Simulation summary

Q: What does CHGNet 0.3.0 (machine-learned potential) give for Li2ZnTiH8 (P-1) (at 10 GPa)?
A: The volume is 6.6 Å³/atom.

Task: estimate the PET-MAD-S 1.6 (machine-learned potential) result for Cs4SnS4 (P-43m) (+0.75% uniaxial strain along [110]).
Answer: volume 38.5 Å³/atom

Task: estimate the DFT (PBEsol) result for β-silicon nitride (#176) (under biaxial strain of +0.8% in the (11-20) plane).
Answer: volume 10.6 Å³/atom
Experimentally, unstrained Si3N4 (P63/m) has a volume of 10.40 Å³/atom (295 K, diffraction).

Task: estimate the MACE-MPA-0 (machine-learned potential) result for Co2FeMnNi4 (#25).
Answer: volume 11.3 Å³/atom

Q: What does SevenNet-l3i5 (machine-learned potential) give for Cs2Tl2I3Cl3 (R3m) (-1% biaxial strain in the (0001) plane)?
A: The volume is 44.8 Å³/atom.

Q: What does AM05 give for NaCl-type lanthanum monosulfide?
A: The volume is 24.5 Å³/atom.
Experimentally, it has a volume of 24.24 Å³/atom (diffraction).

Q: What does MACE-MPA-0 (machine-learned potential) give for Ag4NiPdSn2 (#6) (under biaxial strain of -2% in the (001) plane)?
A: The volume is 17.6 Å³/atom.

Q: What does rev-vdW-DF2 give for MoS3SeW (#160) (under biaxial strain of +1.5% in the (0001) plane)?
A: The volume is 18.9 Å³/atom.